With r2SCAN+D3(BJ), we obtain for InAlPAs (Pmm2, no. 25) (+0.75% [001] uniaxial strain) a calculated direct gap Eg,dir of 1.357 eV.

Calculations on L12 TiNi3 with GAM yield an elastic stiffness coefficient c44 of 132.6 GPa, a Voigt-Reuss-Hill Poisson ratio ν_VRH of 0.248, a longitudinal sound speed in the polycrystalline material of 6.107 km/s, a transverse elastic wave velocity in the polycrystal of 3.537 km/s and a θD^el of 513.2 K.

With OFR2, we obtain for AgIrCu (P4/nmm, no. 129) a density of states within about 0.2 eV of the Fermi energy of 0.894 states/eV per atom.

Calculations on BaCdAsH (P4/nmm, no. 129) with GGA-PBEsol yield an average electron effective mass of 0.23 m₀.

With HSE06 hybrid DFT, we obtain for nickel monoaluminide (NiAl) (Amm2, no. 38) a mean atomic volume of 14 Å^3/atom. Experimentally, NiAl (Pm-3m) has a volume of 11.96 Å³/atom (diffraction).

Calculations on scheelite-type lutetium orthovanadate (at 5 GPa) with SevenNet-l3i5 (machine-learned potential) yield a lowest ω_opt(Γ) (< 0 if imaginary) of 110.0 cm^-1.

Calculations on ZnCd2C3N6 (C2/m) (+2% biaxial strain in the (010) plane, other dimensions held) with optPBE-vdW yield an E_strain of 7.685 meV atom⁻¹ and a half-trace of the in-plane stress tensor (compression negative) of 4.764 GPa.

Calculations on Hg2MgSe2Te (Immm, no. 71) with GGA-PBEsol yield a formation energy of -0.4 eV/atom.

Calculations on Y2OS2 (Ibam, no. 72) with mBEEF yield a mean atomic volume of 20 Å^3/atom. In experiments on Y2OS2 (P21/c), the volume is 19.20 Å³/atom (293 K, diffraction).

With HSE06 hybrid DFT, we obtain for In3AlAs4 (R3m, no. 160) a calculated direct gap Eg,dir of 0.782 eV.

Calculations on AgBS2 (C2/m) with PET-MAD-S 1.6 (machine-learned potential) yield a mean atomic volume of 18 Å^3/atom.

Calculations on hafnium orthosilicate (HfSiO4) (I41/amd, no. 141) with MACE-MPA-0 (machine-learned potential) yield a mean atomic volume of 11 Å^3/atom. In experiments on it, the volume is 10.73 Å³/atom (diffraction).

With AM05, we obtain for Ba2FeAgO6 (Fm-3m, no. 225) (remark: not the ground state) a net spin moment of 0.4 Bohr magnetons per atom.

Calculations on NaLiGeF6 (P312, no. 149) with r2SCAN meta-GGA yield an average electron effective mass of 0.70 m₀.

Calculations on AuInS2 (R-3m, no. 166) (-1% [0001] uniaxial strain) with PET-MAD-S 1.6+D3(BJ) (machine-learned potential) yield a mean atomic volume of 23 Å^3/atom.

Calculations on Sc4As3S (Cmmm, no. 65) with r2SCAN meta-GGA yield a lowest ω_opt(Γ) (< 0 if imaginary) of 116.9 cm^-1.

With BEEF-vdW, we obtain for Zn2Si (Fm-3m, no. 225) a maximum phonon frequency at Γ (simulation cell) of 285.6 cm^-1.

With BEEF-vdW, we obtain for anti-CdI2-type dititanium oxide (P-3m1, no. 164) (shear strain of +3% between the [11-20] and [1-100] directions) a density of states within about 0.2 eV of the Fermi energy of 0.359 states/eV per atom, a Fermi-surface average of vF of 3.711 10⁵ m/s, an E_strain of 3.968 meV atom⁻¹ and a shearing stress of 3.466 GPa.

With r2SCAN meta-GGA, we obtain for Na2HgS2 (I4/mmm, no. 139) an average electron effective mass of 0.38 m₀.

With r2SCAN meta-GGA, we obtain for Co2MnIn (Fm-3m) a density of 8.825 g/cm3, an average nearest-neighbor distance of 2.600 Å, a unit cell dimension a of 6.004 Å and a mean distance between the indium site and the 8 closest atoms of 2.600 Å.

With r2SCAN+SOC, we obtain for AlIn5SbAs5 (P1, no. 1) (remark: doubtful: it includes the strain energy of another functional's geometry) a formation energy of -0.2 eV/atom.

Calculations on sodium hydrogen selenide (NaHSe) (Ama2, no. 40) with PET-MAD-S 1.6 (machine-learned potential) yield a lowest ω_opt(Γ) (< 0 if imaginary) of 53.41 cm^-1.

With r2SCAN meta-GGA, we obtain for ScZr4Cd (Cmmm, no. 65) (using the ScZr4In cell parameters) a lowest ω_opt(Γ) (< 0 if imaginary) of 92.37 cm^-1.

With GGA-PBEsol, we obtain for Ba2Sr2Ag (P4/mmm, no. 123) an elastic stiffness coefficient c33 of 30.71 GPa, an elastic stiffness coefficient c44 of 7.00 GPa, a free-carrier plasma energy averaged over all directions of 2.368 eV, an ωp (basal plane) of 2.370 eV, a Drude plasma energy ħω_p along the c axis of 2.366 eV and a product of resistivity and electron mean free path, averaged over directions of 31.10 10⁻¹⁶ Ω m².